First-principles data

Task: estimate the DFT-PBE result for the neutral Cs vacancy (V_Cs) in B2 CsH (periodic cell with 32 atoms).
Answer: avg. 1NN radial relaxation around the defect (+ outward, − inward) 0.142 Å and maximum atomic displacement in the host lattice 0.387 Å

Task: estimate the PBE+D4 result for the (100) surface of Ca4P2O in I4/mmm (8.9 Å film) (remark: doubtful: it includes the strain energy of another functional's geometry).
Answer: surface formation energy 0.9 J m-2

Q: What does DFT-PBE give for the (112̄0) facet of rhombohedral ordered Hg₀.₈Zn₀.₂Se in R3m (slab thickness = 6.5 Å)?
A: The surface formation energy is 0.2 J m-2.

Q: What does HSE06@PBE give for the (100) facet of orthorhombic HfO₂ in Pca2₁ (slab thickness = 10.4 Å)?
A: The ionization energy is 8.4 eV.

Q: What does HSE06@PBE give for orthorhombic Na₂CdSiO₄ in C222₁?
A: The calculated widest gap in the density of states around E_F is 4.094 eV and the calculated electronic gap between occupied and empty levels is 4.094 eV.

Q: What does LAK give for the neutral Na vacancy (V_Na) (site 3 of 4) in tetragonal Na₆AsPS₈ in P4̄ (32-atom cell, μ_i = μ_i(pure element)) (remark: doubtful: it includes the strain energy of another functional's geometry)?
A: The E_form is 3.4 eV.

Q: What does DFT (LDA) give for a nanosheet of hexagonal WS₂ in P6₃/mmc (3-layer slab)?
A: The calculated E_g (direct) is 1.835 eV.
Experiment gives bulk WS2 (P63/mmc) a smallest direct gap of 1.97 eV (spectroscopic ellipsometry).

Q: What does PET-MAD-S 1.6 (machine-learned potential) give for cubic KCl in Pm3̄m?
A: The polycrystalline longitudinal sound velocity is 4.030 km/s, the S-wave velocity of the polycrystalline material is 2.252 km/s and the elastic Debye temperature θ_D is 249.5 K.
Experimentally, KCl (Fm-3m) has a transverse speed of sound of 2.19 km/s (isotropic average) and a Debye temperature of 240 K (from measurements near half the Debye temperature). Experimentally, KCl (rock salt, Fm-3m) has a longitudinal speed of sound of 3.928 km/s (single crystal, 297 K, Hill average of single-crystal elastic constants, resonance).

Q: What does DFT (LDA) give for monoclinic Pb₃Sn₂S₅ in C2/m (remark: doubtful: it includes the strain energy of another functional's geometry)?
A: The heat of formation is -0.6 eV/atom.

Q: What does DFT-HSE06 give for the (112̄0) facet of 9R-ZnS in R3m (slab thickness = 3.8 Å)?
A: The calculated E_g (direct) is 4.167 eV.
Experiment gives bulk ZnS (β, F-43m) a band gap of 3.6 eV (0 K).

Task: estimate the DFT-PBEsol result for a neutral Mo vacancy in HfZrWMo3 in R3m (24-atom cell).
Answer: density of states N(E) averaged over approximately E_F ± 0.4 eV 0.779 states/eV per atom

Task: estimate the DFT (LDA) result for orthorhombic ordered Cd₀.₂₅Mg₀.₇₅O in Amm2.
Answer: CBM effective mass 0.30 mₑ

Task: estimate the HSE06@PBE result for a sheet of Ga2TeSe in R3m (1 layer) (remark: doubtful).
Answer: electron affinity χ 3.5 eV

Task: estimate the PET-MAD-S 1.6 (machine-learned potential) result for YPdGe in F-43m.
Answer: mean atomic volume 22 Å3/atom

Task: estimate the DFT-PBEsol result for YLaGe2O7 in C2.
Answer: G_Hill 33.31 GPa, Young's modulus (Voigt–Reuss–Hill average) 90.95 GPa and highest zone-center phonon frequency of the computed cell 834.8 1/cm

Q: What does DFT-r2SCAN give for the (100) facet of epsilon-Ag₃Sn in Pmmn (slab thickness = 7.2 Å) (remark: doubtful: it includes the strain energy of another functional's geometry)?
A: The surface formation energy is 0.7 J m-2.